DFT results

When a (1 0 1) slab of Ba-122 (Ba122) (7.6 Å thick film) is calculated with CHGNet 0.3.0 (machine-learned potential), the specific surface energy is 0.4 J m⁻².

When In7PAs6 (No. 146) is calculated with r2SCAN, the computed largest spacing between adjacent energy levels near the Fermi level is 0.215 eV and the computed electronic gap between occupied and empty levels is 0.215 eV.

We ran vdW-DF2 on a Cd_Zn center in kesterite-type CZTS (site fraction 1/4) and found that its computed largest spacing between adjacent energy levels near the Fermi level is 0.500 eV and its computed electronic gap between occupied and empty levels is 0.328 eV.

We ran LDA on a Te_i^0 center in tellurium-I (27-atom supercell, referenced to the pure elements) (remark: doubtful: it includes the strain energy of another functional's geometry) and found that its formation enthalpy is 2.6 eV.

We ran r2SCAN on ZrSSe (No. 156) and found that its CBM effective mass is 0.62 m_0.

When a Sb_Pt center (next to 2 S and 4 Se) in PtSSe (No. 12) (doped with 8.33% antimony) is calculated with PBE, the near-Fermi-level density of states (DOS, window half-width ≈ 0.4 eV) is 0.204 states/eV per atom.

When a (11-20) slab of WMoN2 (No. 187) (8.5 Å thick film) is calculated with PBEsol, the specific surface energy is 2.2 J m⁻².

We ran r2SCAN on a nanosheet of TiMoTe4 (No. 12) (2 monolayers) and found that its near-Fermi-level density of states (DOS, window half-width ≈ 0.2 eV) is 0.520 states/eV per atom.

We ran PBEsol on a V_Mg^0 center (14-fold site) in Mg3Li2Au (No. 164) (simulation box of 36 atoms) and found that its near-Fermi-level density of states (DOS, window half-width ≈ 0.4 eV) is 0.373 states/eV per atom.

When a (0 0 1) slab of HfO2 (hafnium oxide) (No. 61) (5.0 Å thick film) is calculated with MS2 (remark: doubtful: it includes the strain energy of another functional's geometry), the specific surface energy is 1.7 J m⁻².

When a F_i^0 center in In5Al3P2Sb6 (No. 6) (32-atom supercell, referenced to the pure elements) is calculated with SevenNet-l3i5 (machine-learned potential), the formation enthalpy is -2.9 eV.

We ran PET-OMat-S (machine-learned potential) on ScS (scandium monosulfide) (No. 71) and found that its average volume per atom is 18 Å3/atom. As measured, ScS (Fm-3m) has a volume of 17.23 Å³/atom (diffraction).